Simulation summary

Calculations on scheelite-type rubidium pertechnetate with HSEsol yield an average volume per atom of 18.4 Å^3/atom. As measured, RbTcO4 (I41/a) has a volume of 18.70 Å³/atom (diffraction).
Calculations on Rh in Fm-3m (no spin) with r²SCAN yield an average volume per atom of 13.7 Å^3/atom. When Rh (Fm-3m) is measured, the volume is 13.75 Å³/atom (diffraction).